intermetallic TiCo₂Be [Fm3̄m, cubic], W dopant on a Ti site (WTi), 12.5% W doping by DFT (PBE) (remark: doubtful) -> density of electronic states g(E) within roughly 0.4 eV on either side of the Fermi level 0.387 states/eV per atom
theta-Al₂Cu [I4/mcm, tetragonal] by PET-OMAD-S (machine-learned potential) -> volume per atom 14.5 Å³ per atom [experimental value: volume = 14.96 Å³/atom (diffraction)]
P1 Si1, neutral antisite Si on the P sublattice (SiP) (site 1 of 3) in a sheet, 36-site supercell by PBEsol+D3 (remark: doubtful) -> electron affinity (EA) 4.96 eV
calcium cadmium arsenide CaCd₂As₂ [P3̄m1, trigonal], (112̄0) slab, 4.5-Å-thick slab by DFT (PBE) -> electron affinity (EA) 3.65 eV
intermetallic PdNi₂ [P3̄m1, trigonal], (112̄0) slab, 5.2-Å-thick slab by DFT (PBEsol) -> γ_surf 2.21 J m⁻²
Cd4Zn4SbSe5Te2 [P1], close pair by DFT-LDA (remark: doubtful: it includes the strain energy of another functional's geometry) -> pairwise interaction energy ΔE_int (positive = repulsive) -0.933 eV
Mo3CP2 [R32], (10-10) surface, 6.2 Å film by DFT (PBEsol) -> γ_surf 2.51 J m⁻²
Fe2Co2PtNi [Amm2] by DFT (PBEsol) -> net magnetization 1.62 μ_B/atom
In2Ga2P3Bi [Cm], Sn substituting for In (next to 4 P), 12.5% Sn by DFT (PBEsol) -> density of electronic states g(E) within roughly 0.4 eV on either side of the Fermi level 0.171 states/eV per atom
matlockite-type BaFCl, S dopant on a Cl site (SCl), 1/8 substitution by mBJ -> total spin magnetic moment of the cell 1 μ_B, largest single-site spin moment (m_max) 0.600 μ_B
Al6 As3 P2 Sb1 [Cm, monoclinic], (010) slab, 6.1-Å-thick slab by PW91 -> E_vac − E_VBM 5.28 eV
Ga1 In1 N6 Sc1 Y3 [Cm, monoclinic] by MACE-MPA-0 (machine-learned potential) (remark: doubtful: the cell and its end members may not have kept one structure) -> mixing energy relative to Y₃Sc₂InN₆ and Y₃Ga₂InN₆ in the Cm structure -0.767 meV per atom